Computed values

Calculations on a tetragonal AgSn2(110) slab [I4/mmm] (film thickness 6.8 Å) with PET-MAD-S 1.6 (machine-learned potential) yield a surface energy of 0.53 J/m2.

Calculations on the (11-20) surface of AlBAs2 [R3m] (5.5 Å film) with DFT-PBEsol yield an ionization potential of 4.32 eV.

Calculations on an orthorhombic SiSn(100) slab [Pmm2] (14.9-Å-thick slab passivated with hydrogen) with DFT-PBE yield an electron affinity of 3.79 eV.

Calculations on a neutral Cu interstitial in SnGe5N8 [Pm] (28-atom cell, from the pure elements) with r2SCAN+D3(BJ) (remark: doubtful: it includes the strain energy of another functional's geometry) yield a formation energy of 2.50 eV.

With rSCAN, we obtain for Ta substituting for V in VCoSi [I-4m2] (under -1% of biaxial strain in the (001) plane (on the ordered crystal's own axes), 1 in 8) (remark: doubtful: it includes the strain energy of another functional's geometry) a substitution energy of 0.09 eV.

With DFT-PBE, we obtain for orthorhombic Hf3Zr3Si2O16 [F222] (remark: doubtful: it includes the strain energy of another functional's geometry) an energy of mixing from Zr3SiO8 and Hf3SiO8 in the P-43m structure of 0.342 meV/atom.

Calculations on monoclinic ZnIn2TeSe3 [Cm] with DFT (r2SCAN) yield a volume of 29.3 Å³/atom.

With revPBE, we obtain for Hg_Al (next to 8 Al, 1 Nb and 3 Ta) in monoclinic TaNbAl6 [C2/m] (1 of 18 replaced) (remark: doubtful: it includes the strain energy of another functional's geometry) a substitution energy of 0.75 eV.

Calculations on Ga2S2Te [I41md] with DFT (r2SCAN) yield a lattice constant a of 7.133 Å and a lattice constant c of 10.22 Å.

Calculations on monoclinic Co3Al4 [Cm] with PET-OMat-S (machine-learned potential) yield a formation energy of -0.34 eV/atom.

Calculations on a neutral Cu vacancy in Cu3TeS3Cl [R3m] (32-atom cell) with DFT (r2SCAN) yield a mean outward shift of the defect site's first shell of neighbours of 0.015 Å and a largest shift of a host atom of 0.122 Å.

Calculations on a 2D form of PbO-type FeTe (4 monolayers) with PBE+D3(BJ) yield a mean distance to the nearest neighbour of 2.557 Å, a height between the outermost atoms of 22.55 Å and a mean spacing of the layers of 6.291 Å.

Calculations on a bcc V(110) slab (film thickness 16.7 Å) with vdW-DF-C09 yield a surface energy of 3.03 J/m2. Experimentally, V (bcc, Im-3m) has a mean surface energy of 2.5 J/m².

With PBE0, we obtain for HfSiC2 [Cm] a calculated widest gap near the Fermi level of 2.437 eV and a calculated gap between filled and empty levels of 2.437 eV.

Calculations on monoclinic In4AsPSb2 [Pm] with DFT-PBE yield a density of 5.219 g/cm³, a mean distance to the nearest neighbour of 2.686 Å, a mean distance from P to its 4 nearest neighbours of 2.651 Å and a mean distance from As to its 4 nearest neighbours of 2.728 Å.

With PBE0@PBE, we obtain for a neutral O vacancy (site 2 of 5) in BiSbAs2O10 [P-1] (28-atom cell) a calculated gap between filled and empty levels of 2.274 eV.

Calculations on the (001) surface of SrCuO2 [Cmcm] (6.0 Å film) with optB86b-vdW yield a work function of 3.66 eV.

With r2SCAN+rVV10, we obtain for rhombohedral InBP2 [R3m] (remark: doubtful: it includes the strain energy of another functional's geometry) a formation energy of 0.07 eV/atom.

With DFT-PBEsol, we obtain for the (010) surface of HfTiSi4 [Amm2] (3.6 Å film) a work function of 4.49 eV.

With PBE0@PBE, we obtain for the (010) surface of Ta2O5 [Pmmn] (6.6 Å film) an ionization potential of 7.24 eV.

With DFT-PBEsol, we obtain for Sn3SiC4 [P3m1] a volume of 14.4 Å³/atom.

With DFT (LDA), we obtain for a trigonal In3PAs2(11-20) slab [P3m1] (film thickness 8.6 Å) an ionization potential of 5.17 eV.

With DFT-PBEsol, we obtain for neutral V_Si (site 2 of 2) in trigonal TiSiC2 [P3m1] (biaxially strained by -1.5% in the (0001) plane (ordered-cell indices), supercell of 32 atoms) (remark: doubtful: the cell, or its vacuum, may be too small for this result) a mean outward shift of the defect site's first shell of neighbours of 0.605 Å and a largest shift of a host atom of 1.237 Å.

With HSEsol, we obtain for neutral Li_Ta in rhombohedral Li2TaNbO6 [R3] (40-atom supercell) (remark: doubtful) a calculated widest gap near the Fermi level of 1.902 eV.

With PET-OMat-S (machine-learned potential), we obtain for ZrWO4 [Pc] a bulk modulus of 212 GPa.

Calculations on neutral B_i in monoclinic Ba2Pd7Hg3O14 [C2/m] (26-atom simulation cell, with respect to the elemental phases) with PW91 (remark: doubtful: it includes the strain energy of another functional's geometry) yield a formation energy of -1.78 eV.

With PET-OMAD-S (machine-learned potential), we obtain for cubic ScAl3N4 [Pm-3m] a highest zone-centre vibration of the computed cell of 715.0 cm⁻¹ and an energy of mixing from ScN and AlN in the Fm-3m structure of 158.0 meV/atom.

With DFT-PBEsol, we obtain for a neutral Cu interstitial in PbSi3C4 [Pmm2] (32-atom cell) a largest shift of a host atom of 0.345 Å.

Calculations on a NaCl-type CsI(001) slab (film thickness 15.6 Å) with r2SCAN+D4 yield an electron affinity of 1.17 eV. In the lab, CsI (Pm-3m) shows an electron affinity of 0.1 eV.

With DFT-PBEsol, we obtain for neutral V_Li in antifluorite Li2O (48-atom supercell) a mean outward shift of the defect site's first shell of neighbours of 0.134 Å and a largest shift of a host atom of 0.192 Å.

Calculations on Sn_Sb in hexagonal Rb3Sb [P63/mmc] (1 of 6 replaced) with hybrid DFT (HSE06) yield a largest spin moment on one atom of 0.253 μB.

Calculations on a 2D form of rhombohedral BiI3 (3 monolayers) with PBEsol+D3 yield an ionization potential of 6.38 eV. In experiments on BiI3 (R-3), the ionisation energy is 6 eV (film, ultraviolet photoelectron spectroscopy).